Computed values

1. MoWS₂Se₂ [P3m1]: DFT (LDA) computed Eg (direct) 1.406 eV; vs expt.: MoWS2Se2 (alloy, P63/mmc): optical gap = 1.74 eV (nanostructure, UV-Vis absorbance)
2. In4AlGaSe3S3 [Cm], +1% biaxial strain in the (001) plane: HSE06@PBE computed Eg (direct) 1.931 eV
3. WSTe [Cm], -2.4% uniaxial strain along [100]: hybrid DFT (HSE06) computed Eg (direct) 1.792 eV
4. LiCu₇O₄ [C2/m]: hybrid DFT (HSE06) computed Eg (direct) 2.436 eV